{"compound": "Sr2SiSe5", "space_group": "No. 8", "method": "HISS", "cell volume per atom [Å³ per atom]": 28.4}
{"compound": "Ag2ZnVTe4", "space_group": "No. 82", "method": "PET-OMat-S (machine-learned potential)", "cell volume per atom [Å³ per atom]": 30.8}
{"compound": "SnGe3Te4", "space_group": "Pm-3m", "method": "DFT (PBEsol)", "cell volume per atom [Å³ per atom]": 27.0}
{"compound": "ordered Sn0.375Ge0.625", "space_group": "No. 121", "method": "PET-OMat-S (machine-learned potential)", "cell volume per atom [Å³ per atom]": 22.7}
{"compound": "wurtzite InSb", "system": "-0.75% uniaxial strain along [0001]", "method": "PET-OMat-S (machine-learned potential)", "cell volume per atom [Å³ per atom]": 36.4, "lab value": "unstrained InSb (F-43m): volume 33.85 Å³/atom (diffraction)"}
{"compound": "HgMg5S4Te2", "space_group": "R3", "method": "DFT (PBEsol)", "cell volume per atom [Å³ per atom]": 26.1}
{"compound": "CaAu2AgZn2", "space_group": "No. 164", "method": "BEEF-vdW", "cell volume per atom [Å³ per atom]": 20.4}
{"compound": "Cd2SbI", "space_group": "I-42d", "method": "hybrid DFT (HSE06)", "cell volume per atom [Å³ per atom]": 38.5}
{"compound": "InB4N3P2", "space_group": "No. 44", "method": "MS0", "cell volume per atom [Å³ per atom]": 10.1}
{"compound": "SnHg4Se5", "space_group": "I-4", "method": "MACE-MPA-0 (machine-learned potential)", "cell volume per atom [Å³ per atom]": 32.8}
{"compound": "PtRh2Zn", "space_group": "Cmmm", "method": "hybrid DFT (HSE06)", "cell volume per atom [Å³ per atom]": 13.9}
{"compound": "CaZnBr2", "space_group": "No. 166", "method": "WC", "cell volume per atom [Å³ per atom]": 36.1}
{"compound": "TlYS2", "space_group": "No. 160", "method": "OFR2", "cell volume per atom [Å³ per atom]": 25.4}
{"compound": "CdAl2SiN4", "space_group": "No. 121", "system": "at 10 GPa", "method": "DFT-LDA", "cell volume per atom [Å³ per atom]": 10.4}
{"compound": "LiCuS", "space_group": "No. 216", "method": "hybrid DFT (HSE06)", "cell volume per atom [Å³ per atom]": 14.3}
{"compound": "V2W3C2N3", "space_group": "No. 187", "method": "SCAN", "cell volume per atom [Å³ per atom]": 9.7}
{"compound": "Sn3Ge3Se2S2Te2", "space_group": "No. 8", "method": "DFT (PBEsol)", "cell volume per atom [Å³ per atom]": 24.8}
{"compound": "Ga2NP", "space_group": "No. 115", "method": "SevenNet-l3i5+D3(BJ) (machine-learned potential)", "cell volume per atom [Å³ per atom]": 15.3}
{"compound": "V6CO2", "space_group": "P-31m", "method": "DFT (r2SCAN)", "cell volume per atom [Å³ per atom]": 10.6}
{"compound": "ordered Mg0.5Zn0.5TlF3", "space_group": "No. 225", "method": "hybrid DFT (HSE06)", "cell volume per atom [Å³ per atom]": 14.1}
{"compound": "Mg5Se3Te2", "space_group": "Imm2", "method": "MS0", "cell volume per atom [Å³ per atom]": 29.2}
{"compound": "Mg2Y3Sc", "space_group": "No. 123", "system": "+3% uniaxial strain along [100]", "method": "DFT (r2SCAN)", "cell volume per atom [Å³ per atom]": 28.4}
{"compound": "hexagonal diamond Sn", "space_group": "P63/mmc", "system": "-0.5% biaxial strain in the (0001) plane", "method": "WC", "cell volume per atom [Å³ per atom]": 35.2, "lab value": "unstrained Sn (I41/amd): volume 27.06 Å³/atom (298 K, diffraction)"}
{"compound": "M-type LuTaO4", "space_group": "No. 15", "method": "r²SCAN+rVV10", "cell volume per atom [Å³ per atom]": 11.7, "lab value": "LuTaO4 (P2/c): volume 11.92 Å³/atom (diffraction)"}
{"compound": "YPt3P", "space_group": "P4mm", "system": "-1% biaxial strain in the (001) plane", "method": "DFT (r2SCAN)", "cell volume per atom [Å³ per atom]": 17.1}
{"compound": "ordered Cd0.25Hg0.5Mg0.25Te", "space_group": "No. 82", "method": "r²SCAN+D3(BJ)-ATM", "cell volume per atom [Å³ per atom]": 34.5}
{"compound": "PtAuAl2", "space_group": "No. 225", "method": "TM", "cell volume per atom [Å³ per atom]": 15.0}
{"compound": "Sc2ZrPd2Pt", "space_group": "Immm", "method": "DFT (r2SCAN)", "cell volume per atom [Å³ per atom]": 18.7}
{"compound": "ordered Pb2CdS1.5Se1.5", "space_group": "No. 12", "method": "MACE-MPA-0 (machine-learned potential)", "cell volume per atom [Å³ per atom]": 26.5}
{"compound": "CsAgO2", "space_group": "No. 47", "method": "DFT (r2SCAN)", "cell volume per atom [Å³ per atom]": 19.7}
{"compound": "NbSbP2O10", "space_group": "No. 99", "system": "-1.6% biaxial strain in the (001) plane", "method": "DFT (r2SCAN)", "cell volume per atom [Å³ per atom]": 11.4}
{"compound": "Zr8Co3Ni", "space_group": "P422", "method": "PET-OMat-S (machine-learned potential)", "cell volume per atom [Å³ per atom]": 18.5}